GGA-PBEsol gives CaSnO3 [R3m] (at 4 GPa) a volume of 13 Å3/atom. Experiment gives CaSnO3 (Pm-3m) at ambient pressure a volume of 10.97 Å³/atom (diffraction). GGA-PBEsol gives cubic CaZrO3 [Pm-3m] (at 4.5 GPa) a volume of 13 Å3/atom. In experiments on CaZrO3 (Pm-3m) at ambient pressure, the volume is 12.99 Å³/atom (diffraction). PET-OMat-S (machine-learned potential) predicts that NiO [R-3m] has a volume of 9 Å3/atom. When NiO (Fm-3m) is measured, the volume is 9.12 Å³/atom (diffraction). GGA-PBEsol predicts that PtPd4CoSi3 [Pm] has a volume of 14 Å3/atom. MACE-MPA-0 (machine-learned potential) gives WHfCAl [R3m] a volume of 15 Å3/atom. GGA-PBEsol predicts that Pb3Sn5 [C222] has a volume of 28 Å3/atom. rVV10 gives GeBiSb3Te7 [P3m1] a volume of 34 Å3/atom. PBEsol+U gives MgCdZnO3 [Cm] a volume of 13 Å3/atom. MACE-MPA-0 (machine-learned potential) gives CoZnOS [P3m1] (+2.4% biaxial strain in the (0001) plane) a volume of 16 Å3/atom. GGA-PBEsol predicts that RuCoNiGe6 [C2/m] has a volume of 15 Å3/atom. PET-OMat-S (machine-learned potential) gives FeCo2Ni [P4/mmm] (+2% uniaxial strain along [100]) a volume of 11 Å3/atom. PET-OMAD-S (machine-learned potential) gives BiGaS3 [R3c] (at 0.5 GPa) a volume of 22 Å3/atom. GGA-PBEsol gives RhCo2 [C2/m] a volume of 12 Å3/atom. PET-MAD-S 1.6 (machine-learned potential) predicts that ordered MgSnS0.5Te1.5 [Pmmm] has a volume of 27 Å3/atom. PBE+D3 gives trigonal Te [P3121] (+2.25% uniaxial strain along [1-100]) a volume of 34 Å3/atom. As measured, unstrained Te (P3121) has a volume of 34.00 Å³/atom (diffraction). revPBE+D3(BJ) predicts that ordered Mg0.75Zn0.25O [P4/mmm] (-1.5% uniaxial strain along [001]) has a volume of 9 Å3/atom.